Volume: theory against experiment

### SrZn2(AsO4)2 (P21/c)
| source | value | notes |
|---|---|---|
| HSE06 | 15.18 Å³/atom | calculated |
| r2SCAN | 14.95 Å³/atom | calculated |
| measured | 14.89 Å³/atom | diffraction |

### NdAu2Si2 (I4/mmm)
| source | value | notes |
|---|---|---|
| r2SCAN | 19.01 Å³/atom | calculated |
| measured | 18.63 Å³/atom | diffraction |

### C7H4O2ClF (P-1)
| source | value | notes |
|---|---|---|
| r2SCAN+rVV10 | 10.52 Å³/atom | calculated |
| measured | 11.02 Å³/atom | 100 K, diffraction |

### alpha-TiCl3 (R-3)
| source | value | notes |
|---|---|---|
| rev-vdW-DF2 | 22.29 Å³/atom | calculated |
| PBE+D3(BJ) | 22.34 Å³/atom | calculated |
| LDA | 20.45 Å³/atom | calculated |
| optB88-vdW | 22.59 Å³/atom | calculated |
| r2SCAN+rVV10 | 22.43 Å³/atom | calculated |
| measured | 24.04 Å³/atom | diffraction |

### C6H14F2N2O10Sn2 (P-1)
| source | value | notes |
|---|---|---|
| rVV10 | 9.664 Å³/atom | calculated |
| r2SCAN+rVV10 | 9.352 Å³/atom | calculated |
| measured | 9.83 Å³/atom | diffraction |

### TiCl3 (P-31c)
| source | value | notes |
|---|---|---|
| r2SCAN+rVV10 | 23.43 Å³/atom | calculated |
| measured | 23.93 Å³/atom | diffraction |

### C9H9Cl2NO (P-1)
| source | value | notes |
|---|---|---|
| r2SCAN+rVV10 | 10.74 Å³/atom | calculated |
| measured | 12.08 Å³/atom | 293 K, diffraction |

### BaSrTa2O7 (Immm)
| source | value | notes |
|---|---|---|
| r2SCAN+rVV10 | 14.27 Å³/atom | calculated |
| HSE06 | 14.41 Å³/atom | calculated |
| r2SCAN | 14.44 Å³/atom | calculated |
| measured | 14.35 Å³/atom | diffraction |